Calculated properties

InPS4 [I-4], +1% strain applied along the [001] axis | PBEsol on HSE06 bands+SOC | electron mobility at 300 K (mean over directions): 58.45 cm²/(V s) | electron mobility at 300 K (along the stress): 48.50 cm²/(V s) | electron mobility at 300 K (across the stress, on average): 63.43 cm²/(V s) | hole mobility at 300 K (mean over directions): 19.45 cm²/(V s) | hole mobility at 300 K (along the stress): 22.48 cm²/(V s) | hole mobility at 300 K (across the stress, on average): 17.93 cm²/(V s)
ZrSiC2 [Cm] | PBEsol on HSE06 bands+SOC (remark: doubtful) | electron mobility at 300 K (mean over directions): 194.8 cm²/(V s) | hole mobility at 300 K (mean over directions): 26.66 cm²/(V s)
InS [R-3m] | PBEsol on HSE06 bands+SOC (remark: doubtful) | electron mobility at 300 K (mean over directions): 572.2 cm²/(V s) | electron mobility at 300 K (in the basal plane): 511.9 cm²/(V s) | electron mobility at 300 K (along c): 692.9 cm²/(V s) | electron mobility at 300 K (in the strained plane, on average): 511.9 cm²/(V s) | electron mobility at 300 K (normal to the strained plane): 692.9 cm²/(V s) | hole mobility at 300 K (mean over directions): 74.05 cm²/(V s); vs measured: InS (Pnnm): electron mobility 50 cm²/(V s) (single crystal, 295 K, Hall mobility, Hall effect); InS (orthorhombic, Pnnm): electron mobility 50 cm²/(V s)
GaAl2P3 [I-4m2] | PBEsol on HSE06 bands+SOC | electron mobility at 300 K (mean over directions): 438.9 cm²/(V s) | electron mobility at 300 K (in the basal plane): 413.1 cm²/(V s) | electron mobility at 300 K (along c): 490.7 cm²/(V s) | hole mobility at 300 K (mean over directions): 139.4 cm²/(V s) | hole mobility at 300 K (in the basal plane): 140.0 cm²/(V s) | hole mobility at 300 K (along c): 138.3 cm²/(V s)
B3N2P [I-4m2] | PBEsol on HSE06 bands+SOC | electron mobility at 300 K (mean over directions): 485.9 cm²/(V s) | electron mobility at 300 K (in the basal plane): 447.1 cm²/(V s) | electron mobility at 300 K (along c): 563.6 cm²/(V s) | electron mobility at 300 K (along the stress): 447.1 cm²/(V s) | electron mobility at 300 K (across the stress, on average): 505.3 cm²/(V s) | hole mobility at 300 K (mean over directions): 171.7 cm²/(V s)
GaS [R-3m], -3% strain applied along the [11-20] axis | PBEsol on HSE06 bands+SOC (remark: doubtful) | electron mobility at 300 K (mean over directions): 88.61 cm²/(V s) | electron mobility at 300 K (along the stress): 54.87 cm²/(V s) | electron mobility at 300 K (across the stress, on average): 105.5 cm²/(V s) | hole mobility at 300 K (mean over directions): 59.65 cm²/(V s) | hole mobility at 300 K (along the stress): 13.02 cm²/(V s) | hole mobility at 300 K (across the stress, on average): 82.96 cm²/(V s); vs measured: unstrained GaS (P63/mmc): electron mobility 12 cm²/(V s) (Hall mobility), hole mobility 80 cm²/(V s)
half-Heusler NbIrSn | PBEsol on HSE06 bands+SOC | electron mobility at 300 K (mean over directions): 511.3 cm²/(V s) | electron mobility at 300 K (in the strained plane, on average): 511.3 cm²/(V s) | electron mobility at 300 K (normal to the strained plane): 511.3 cm²/(V s) | hole mobility at 300 K (mean over directions): 85.89 cm²/(V s) | hole mobility at 300 K (in the strained plane, on average): 85.89 cm²/(V s) | hole mobility at 300 K (normal to the strained plane): 85.89 cm²/(V s)
AgAlSe2 [P-4m2] | PBEsol on HSE06 bands+SOC | electron mobility at 300 K (mean over directions): 616.9 cm²/(V s) | electron mobility at 300 K (in the basal plane): 617.0 cm²/(V s) | electron mobility at 300 K (along c): 616.9 cm²/(V s) | hole mobility at 300 K (mean over directions): 41.70 cm²/(V s) | hole mobility at 300 K (in the basal plane): 40.02 cm²/(V s) | hole mobility at 300 K (along c): 45.07 cm²/(V s)
InGaAlN3 [Cm] | PBEsol on HSE06 bands+SOC | electron mobility at 300 K (mean over directions): 1015 cm²/(V s) | electron mobility at 300 K (in the strained plane, on average): 1020 cm²/(V s) | electron mobility at 300 K (normal to the strained plane): 1005 cm²/(V s) | hole mobility at 300 K (mean over directions): 41.80 cm²/(V s) | hole mobility at 300 K (in the strained plane, on average): 11.52 cm²/(V s) | hole mobility at 300 K (normal to the strained plane): 102.4 cm²/(V s)
CsKMg2P2 [P4mm] | PBEsol on HSE06 bands+SOC | electron mobility at 300 K (mean over directions): 204.2 cm²/(V s) | electron mobility at 300 K (in the basal plane): 222.2 cm²/(V s) | electron mobility at 300 K (along c): 168.1 cm²/(V s) | hole mobility at 300 K (mean over directions): 15.42 cm²/(V s) | hole mobility at 300 K (in the basal plane): 21.02 cm²/(V s) | hole mobility at 300 K (along c): 4.225 cm²/(V s)
ordered In0.5Al0.5N [P3m1] | PBEsol on HSE06 bands+SOC | electron mobility at 300 K (mean over directions): 835.6 cm²/(V s) | electron mobility at 300 K (in the basal plane): 863.8 cm²/(V s) | electron mobility at 300 K (along c): 779.3 cm²/(V s) | electron mobility at 300 K (along the stress): 779.3 cm²/(V s) | electron mobility at 300 K (across the stress, on average): 863.8 cm²/(V s) | hole mobility at 300 K (mean over directions): 32.63 cm²/(V s)
zinc-blende ZnSe [F-43m], +3% uniaxial strain along [110] | PBEsol on HSE06 bands+SOC | electron mobility at 300 K (mean over directions): 714.8 cm²/(V s) | electron mobility at 300 K (along the stress): 721.3 cm²/(V s) | electron mobility at 300 K (across the stress, on average): 711.5 cm²/(V s) | hole mobility at 300 K (mean over directions): 84.02 cm²/(V s) | hole mobility at 300 K (along the stress): 52.60 cm²/(V s) | hole mobility at 300 K (across the stress, on average): 99.73 cm²/(V s); vs measured: unstrained ZnSe (F-43m): hole mobility 28 cm²/(V s) (298 K); unstrained ZnSe (sphalerite, F-43m): electron mobility 540 cm²/(V s) (298 K)
LiCdP [P63mc] | PBEsol on HSE06 bands+SOC | electron mobility at 300 K (mean over directions): 1383 cm²/(V s) | electron mobility at 300 K (in the basal plane): 1121 cm²/(V s) | electron mobility at 300 K (along c): 1906 cm²/(V s) | hole mobility at 300 K (mean over directions): 147.8 cm²/(V s) | hole mobility at 300 K (in the basal plane): 63.01 cm²/(V s) | hole mobility at 300 K (along c): 317.4 cm²/(V s)
KAg2PS4 [I-42m] | PBEsol on HSE06 bands+SOC | electron mobility at 300 K (mean over directions): 141.2 cm²/(V s) | electron mobility at 300 K (in the basal plane): 156.1 cm²/(V s) | electron mobility at 300 K (along c): 111.5 cm²/(V s) | hole mobility at 300 K (mean over directions): 44.56 cm²/(V s) | hole mobility at 300 K (in the basal plane): 47.73 cm²/(V s) | hole mobility at 300 K (along c): 38.20 cm²/(V s)
KAu [P-6m2] | PBEsol on HSE06 bands+SOC | electron mobility at 300 K (mean over directions): 65.42 cm²/(V s) | electron mobility at 300 K (in the basal plane): 37.62 cm²/(V s) | electron mobility at 300 K (along c): 121.0 cm²/(V s)
zinc-blende CdSe [F-43m], -1.5% biaxial strain in the (111) plane | PBEsol on HSE06 bands+SOC | electron mobility at 300 K (mean over directions): 793.6 cm²/(V s) | electron mobility at 300 K (in the strained plane, on average): 785.4 cm²/(V s) | electron mobility at 300 K (normal to the strained plane): 810.0 cm²/(V s) | hole mobility at 300 K (mean over directions): 65.14 cm²/(V s) | hole mobility at 300 K (in the strained plane, on average): 80.93 cm²/(V s) | hole mobility at 300 K (normal to the strained plane): 33.56 cm²/(V s); vs measured: unstrained CdSe (zincblende, F-43m): hole mobility 10 cm²/(V s) (intrinsic); unstrained CdSe (β, F-43m): electron mobility 500 cm²/(V s) (single crystal, 300 K, largest measured, nearly pure)
In2Al2N3As [C2] | PBEsol on HSE06 bands+SOC | electron mobility at 300 K (mean over directions): 1283 cm²/(V s) | hole mobility at 300 K (mean over directions): 113.4 cm²/(V s)
InAl2N3 [P3m1], +3% strain applied along the [0001] axis | PBEsol on HSE06 bands+SOC | electron mobility at 300 K (mean over directions): 882.8 cm²/(V s) | electron mobility at 300 K (along the stress): 1094 cm²/(V s) | electron mobility at 300 K (across the stress, on average): 777.2 cm²/(V s) | hole mobility at 300 K (mean over directions): 23.93 cm²/(V s) | hole mobility at 300 K (along the stress): 0.295 cm²/(V s) | hole mobility at 300 K (across the stress, on average): 35.76 cm²/(V s)
CaBe2As2 [P-3m1] | PBEsol on HSE06 bands+SOC | electron mobility at 300 K (mean over directions): 79.71 cm²/(V s) | electron mobility at 300 K (in the basal plane): 114.9 cm²/(V s) | electron mobility at 300 K (along c): 9.383 cm²/(V s) | hole mobility at 300 K (mean over directions): 370.1 cm²/(V s) | hole mobility at 300 K (in the basal plane): 446.7 cm²/(V s) | hole mobility at 300 K (along c): 217.1 cm²/(V s)
ordered In0.5Al0.5Sb [P-4m2] | PBEsol on HSE06 bands+SOC (remark: doubtful: differences from other cells or methods may come from unequal k-meshes, smearings or other settings) | electron mobility at 300 K (mean over directions): 7068 cm²/(V s) | electron mobility at 300 K (in the basal plane): 7009 cm²/(V s) | electron mobility at 300 K (along c): 7187 cm²/(V s)
CdInPSe [R3m] | PBEsol on HSE06 bands+SOC | electron mobility at 300 K (mean over directions): 1857 cm²/(V s) | electron mobility at 300 K (in the basal plane): 1922 cm²/(V s) | electron mobility at 300 K (along c): 1727 cm²/(V s) | hole mobility at 300 K (mean over directions): 103.4 cm²/(V s) | hole mobility at 300 K (in the basal plane): 125.3 cm²/(V s) | hole mobility at 300 K (along c): 59.66 cm²/(V s)
ordered BeS0.5Se0.5 [P-4m2], +0.8% strain applied along the [110] axis | PBEsol on HSE06 bands+SOC | electron mobility at 300 K (mean over directions): 605.5 cm²/(V s) | electron mobility at 300 K (along the stress): 556.9 cm²/(V s) | electron mobility at 300 K (across the stress, on average): 629.8 cm²/(V s) | hole mobility at 300 K (mean over directions): 223.6 cm²/(V s) | hole mobility at 300 K (along the stress): 229.8 cm²/(V s) | hole mobility at 300 K (across the stress, on average): 220.5 cm²/(V s)
AlBNP [Pmc21], +2% biaxial strain in the (001) plane | PBEsol on HSE06 bands+SOC | electron mobility at 300 K (mean over directions): 151.3 cm²/(V s) | electron mobility at 300 K (in the strained plane, on average): 188.8 cm²/(V s) | electron mobility at 300 K (normal to the strained plane): 76.31 cm²/(V s) | hole mobility at 300 K (mean over directions): 155.7 cm²/(V s) | hole mobility at 300 K (in the strained plane, on average): 191.2 cm²/(V s) | hole mobility at 300 K (normal to the strained plane): 84.72 cm²/(V s)
CaGaGeH [P3m1] | PBEsol on HSE06 bands+SOC | electron mobility at 300 K (mean over directions): 197.0 cm²/(V s) | electron mobility at 300 K (in the basal plane): 267.5 cm²/(V s) | electron mobility at 300 K (along c): 56.06 cm²/(V s) | hole mobility at 300 K (mean over directions): 454.8 cm²/(V s) | hole mobility at 300 K (in the basal plane): 591.7 cm²/(V s) | hole mobility at 300 K (along c): 180.9 cm²/(V s)
MgZnO2 [Pmmn], -1.5% biaxial strain in the (100) plane | PBEsol on HSE06 bands+SOC | electron mobility at 300 K (mean over directions): 241.3 cm²/(V s) | electron mobility at 300 K (in the strained plane, on average): 254.2 cm²/(V s) | electron mobility at 300 K (normal to the strained plane): 215.5 cm²/(V s)
KNaCaSn [F-43m] | PBEsol on HSE06 bands+SOC | electron mobility at 300 K (mean over directions): 170.7 cm²/(V s) | hole mobility at 300 K (mean over directions): 37.26 cm²/(V s)
Zn2GeO4 [I-42m] | PBEsol on HSE06 bands+SOC | electron mobility at 300 K (mean over directions): 122.1 cm²/(V s) | electron mobility at 300 K (in the basal plane): 121.2 cm²/(V s) | electron mobility at 300 K (along c): 123.9 cm²/(V s)
BSe [R-3m], at 0.5 GPa | PBEsol on HSE06 bands+SOC | electron mobility at 300 K (mean over directions): 490.1 cm²/(V s) | electron mobility at 300 K (in the basal plane): 527.8 cm²/(V s) | electron mobility at 300 K (along c): 414.7 cm²/(V s) | hole mobility at 300 K (in the basal plane): 228.2 cm²/(V s)
ordered Mg0.5Cd0.5O [R-3m], -1% biaxial strain parallel to (0001) | PBEsol on HSE06 bands+SOC | electron mobility at 300 K (mean over directions): 295.4 cm²/(V s) | electron mobility at 300 K (in the strained plane, on average): 270.1 cm²/(V s) | electron mobility at 300 K (normal to the strained plane): 346.1 cm²/(V s)
rocksalt ZnO [Fm-3m], -0.75% strain applied along the [001] axis | PBEsol on HSE06 bands+SOC | electron mobility at 300 K (mean over directions): 396.2 cm²/(V s) | electron mobility at 300 K (along the stress): 397.2 cm²/(V s) | electron mobility at 300 K (across the stress, on average): 395.7 cm²/(V s); vs measured: unstrained ZnO (wurtzite, P63mc): electron mobility 200 cm²/(V s) (bulk)
ordered Mg0.75Zn0.25O [P4/mmm], -3% strain applied along the [100] axis | PBEsol on HSE06 bands+SOC | electron mobility at 300 K (mean over directions): 246.1 cm²/(V s) | electron mobility at 300 K (along the stress): 255.5 cm²/(V s) | electron mobility at 300 K (across the stress, on average): 241.4 cm²/(V s)
MoN2 [P-6m2] | PBEsol on HSE06 bands+SOC | electron mobility at 300 K (mean over directions): 854.7 cm²/(V s) | electron mobility at 300 K (in the basal plane): 998.6 cm²/(V s) | electron mobility at 300 K (along c): 566.8 cm²/(V s) | electron mobility at 300 K (in the strained plane, on average): 998.6 cm²/(V s) | electron mobility at 300 K (normal to the strained plane): 566.8 cm²/(V s) | hole mobility at 300 K (mean over directions): 2990 cm²/(V s)